Simulation summary

Formula	Symmetry	Case	Theory	Remark	Result	lab value
niobium tungsten molybdenum silicide NbW2MoSi8	No. 65	(010) face, 4.0 Å film	GGA-PBEsol	-	surface energy 2.54 J/m^2	-
Ga3P2As	No. 44	(010) face, 11.8 Å film	GGA-PBE	-	calculated direct gap Eg,dir 1.315 eV	-
tin germanide SnGe	No. 166	(11-20) face, 8.8 Å film, hydrogen-capped	GGA-PBE	-	slab thickness between the outermost non-H nuclei 6.880 Å; d_min (non-H atoms only) 2.510 Å	-
intermetallic Mg5In	No. 189	(10-10) face, 19.2 Å film	revPBE	-	average DOS within approximately ±0.2 eV of the Fermi level 0.413 states/eV per atom	-
tantalum oxide Ta2O5	No. 59	(010) face, 13.0 Å film	AM05	doubtful: it includes the strain energy of another functional's geometry	surface energy 0.71 J/m^2	-
intermetallic MoPt2	-	(001) film, about 12 Å thick, with Ni for the outermost Pt	GGA-PBEsol	-	WF 5.15 eV	-
aluminum indium gallium phosphide AlIn2GaP4	No. 6	-	GW (G0W0 from PBEsol)	-	calculated E_gap 1.83 eV	Al0.25Ga0.25In0.5P (alloy, F-43m): band gap 2.25 eV (disordered alloy, at direct-indirect crossover composition)
Co2Ni2SiGe	No. 6	-	MACE-MPA-0 (machine-learned potential)	-	heat of formation -0.36 eV atom⁻¹	-
Ga6Te5S	-	sheet	GGA-PBE	doubtful	E_vac − E_CBM 3.92 eV	-
Al2PAs	No. 156	(11-20) face, 9.8 Å film	PBE+D4	-	valence band maximum below the vacuum level 5.62 eV	-
cadmium oxide CdO	No. 225	(001) face, 4.7 Å film	r²SCAN	-	surface energy 0.77 J/m^2	CdO (Fm-3m): mean surface energy 0.5 J/m² (rough surface enthalpy from heat of dissolution of powder, heat of solution calorimetry)
WMoSe2Te2	No. 187	Bi atom occupying a Te lattice site (Bi_{Te}), under +1.2% of biaxial strain in the (0001) plane, 12.5% Bi	r2SCANh	-	calculated E_LUMO − E_HOMO 0.000 eV	-
Al2AsSb	No. 115	neutral Sb vacancy (V_{Sb}), 32-atom cell, from the pure elements	MACE-MPA-0 (machine-learned potential)	-	formation energy E_f 2.51 eV	-
In2Ga2P3Sb	Pm	-	HSEsol	-	calculated E_gap 0.56 eV	-
cobalt silver silicide CoAgSi4	No. 166	(11-20) face, 7.6 Å film	GGA-PBEsol	-	mean distance to the closest neighbouring atom 2.295 Å; distance between the top and bottom atomic planes of the slab 5.970 Å; closest atom–atom distance 2.208 Å	-
GaBO2S	No. 46	(010) face, 9.0 Å film	HSE06@PBE	-	calculated direct gap Eg,dir 2.311 eV	-
SnSi4C5	No. 160	B atom occupying a C lattice site (B_{C}) (site 5 of 5), 1 in 15	GGA-PBE	-	lattice constant a 3.201 Å; cell length c 39.77 Å; ⟨d⟩ from the doped site to its 4 NNs 1.979 Å; relative change in mean atomic volume 1.336 %	-
scandium aluminum nitride Sc3AlN4	No. 12	(010) face, 7.7 Å film	r²SCAN	-	calculated E_gap 0.93 eV	-
indium gallium nitride InGaN2	No. 156	(11-20) face, 10.1 Å film	GGA-PBEsol	-	calculated direct gap Eg,dir 0.748 eV	In0.5Ga0.5N (alloy, wurtzite, P63mc): band gap 1.75 eV (film, 295 K, optical absorption)
cesium potassium bromide CsKBr2	No. 166	(11-20) face, 7.4 Å film	HSE06@PBE	-	calculated E_gap 4.62 eV	-
cadmium chloride CdCl2	No. 166	-	PBEsol+D3	-	mean atomic volume 23.5 Å^3/atom	volume 24.94 Å³/atom (diffraction)
ZrPtSe2Te2	-	sheet	GGA-PBE	-	lattice constant a 3.878 Å; cell parameter along the b axis 6.457 Å; out-of-plane distance between the outermost atoms 3.480 Å	-
hafnium titanium nitride HfTiN2	No. 59	(010) face, 8.8 Å film	GGA-PBEsol	-	surface energy 1.61 J/m^2	-
strontium cadmium phosphide SrCd2P2	-	(0001) film, about 15 Å thick (on the ordered crystal's own axes), with Zn for the outermost Cd	GGA-PBEsol	-	valence band maximum below the vacuum level 5.00 eV	-
rhombohedral BN	-	sheet, 2 layers	rev-vdW-DF2	-	hole effective mass (harmonic mean over directions) 1.314 m_e	-
gold chromium oxide AuCrO2	No. 166	(11-20) face, 9.1 Å film	vdW-DF-C09	-	valence band maximum below the vacuum level 4.45 eV	-
Se2S	No. 1	-	HSE06@PBE	-	calculated E_gap 1.63 eV	-
manganese rhenium sulfide MnReS4	No. 2	sheet, 1 layer	PBE+D3(BJ)	-	heat of formation -0.59 eV atom⁻¹	-
HfZrCN	No. 160	(11-20) face, 8.2 Å film	r²SCAN	-	average DOS within approximately ±0.2 eV of the Fermi level 0.252 states/eV per atom	-
lithium antimonide Li3Sb	No. 71	-	HSE03	-	calculated E_gap 1.11 eV	Li3Sb (hexagonal, P63/mmc): band gap 1.0 eV (n-type photocathode)
In2AlGaP3As	No. 6	-	MACE-MPA-0+D3(BJ) (machine-learned potential)	-	heat of formation -0.28 eV atom⁻¹	-
Sb2SeSTe	No. 10	Pb atom occupying a Sb lattice site (Pb_{Sb}) (next to 2 S, 1 Se and 3 Te), 1 in 16	PBE+D3(BJ)	doubtful	substitution energy -0.36 eV	-